Within HSE06 hybrid DFT, ZnNiGe2O6 [C2/c] is found to have a computed VBM–CBM gap of 3.75 eV.
Na2BaSi2O6 [P2_1] was studied in an optimally tuned hybrid with spin-orbit coupling, where its computed VBM–CBM gap equals 8.20 eV.
Within HSE06 hybrid DFT, osmium disulfide [Pnnm] is found to have a computed VBM–CBM gap of 0.84 eV. Experimentally, OsS2 (Pa-3) has an optical gap of 2.0 eV (298 K).
Within HSEsol, Bi2O2(TeO3) [Aem2] is found to have a computed VBM–CBM gap of 3.22 eV. As measured, it has a band gap of 3.21 eV.
CaIn2I8 [C2/m] was studied in HSE06 hybrid DFT, where its computed VBM–CBM gap equals 2.65 eV.
Within HSE06 hybrid DFT, Ti3SnO7 [P2_1/m] is found to have a computed VBM–CBM gap of 2.53 eV.
Within HSE06 hybrid DFT, Zr5Al3C [P63/mcm] is found to have a computed VBM–CBM gap of 0.00 eV.
Sr2PbTeO6 [C2/m] was studied in HSE06 hybrid DFT, where its computed VBM–CBM gap equals 3.33 eV.
RbY(SeO4)2 [I-4] was studied in r2SCAN meta-GGA, where its computed VBM–CBM gap equals 4.20 eV.
TlCu7Ge8O8N8 [Cm] was studied in r²SCANh, where its computed VBM–CBM gap equals 2.36 eV.
ordered AgAlTe1.5S0.5 [C2] was studied in r²SCAN+rVV10, where its computed VBM–CBM gap equals 1.70 eV.
Within HSE06 hybrid DFT, BaAlSiH [P3m1] is found to have a computed VBM–CBM gap of 1.20 eV.
Within HSE06 hybrid DFT, Ba3Ir(CN)3 [P6_3/m] is found to have a computed VBM–CBM gap of 1.14 eV.
NaLuO2 [R-3m] was studied in HSE06 hybrid DFT, where its computed VBM–CBM gap equals 5.69 eV.
Within HSE06 hybrid DFT, LiAg23S8F8 [P1] is found to have a computed VBM–CBM gap of 1.54 eV.
Within r²SCANh, Ba16Te7SeO40 [P-1] is found to have a computed VBM–CBM gap of 4.05 eV.
Within r2SCAN meta-GGA, ordered LaIr3Ga0.125Al1.875 [Cmm2] is found to have a computed VBM–CBM gap of 0.00 eV.
CuNbO3 [C2/m] was studied in r²SCAN+rVV10, where its computed VBM–CBM gap equals 1.27 eV. In the lab, CuNbO3 (C2/m) shows a band gap of 2.0 eV.
Al32Sb16AsP15 [I-4] was studied in HSEsol, where its computed VBM–CBM gap equals 1.70 eV.
Within r²SCAN+D3, BiTeSe4 [P2/m] is found to have a computed VBM–CBM gap of 0.00 eV.
Within HSE06 hybrid DFT, ordered CaZr0.5Ti0.5GeO5 [P-1] is found to have a computed VBM–CBM gap of 4.97 eV.
ZnInAsTe [Pmn21] was studied in HSE06 hybrid DFT, where its computed VBM–CBM gap equals 1.14 eV.
AgNbO3 [C2/m] was studied in DD-RSH-CAM with spin-orbit coupling, where its computed VBM–CBM gap equals 4.17 eV. Experiment gives AgNbO3 (phase not stated) a band gap of 2.7 eV.
YBi16Mg7O48 [Fmmm] (NM calculation) was studied in r²SCANh, where its computed VBM–CBM gap equals 0.00 eV.
Within HSE06 hybrid DFT, CuCdAlTe3 [C222_1] is found to have a computed VBM–CBM gap of 1.91 eV.
Within r2SCAN meta-GGA, Ti4NbIn3 [P4/mmm] is found to have a computed VBM–CBM gap of 0.00 eV.
Within HSE06 hybrid DFT, Au8(AsO4)7(PO4) [C2] is found to have a computed VBM–CBM gap of 3.74 eV.
Ba3Pd2As3 [Cmcm] was studied in r²SCAN+rVV10, where its computed VBM–CBM gap equals 0.00 eV.
vulcanite copper(II) telluride [Pmmn] (NM calculation) was studied in r²SCAN+rVV10, where its computed VBM–CBM gap equals 0.00 eV.
Ag2CdSnTe2Se2 [C2] was studied in G0W0 with spin-orbit coupling, where its computed VBM–CBM gap equals 0.37 eV.
SrPtGa [P2_13] was studied in r2SCAN meta-GGA, where its computed VBM–CBM gap equals 0.00 eV.
rock salt lead(II) telluride was studied in QSGW, where its computed VBM–CBM gap equals 1.27 eV. When PbTe (Fm-3m) is measured, the band gap is 0.31 eV (direct).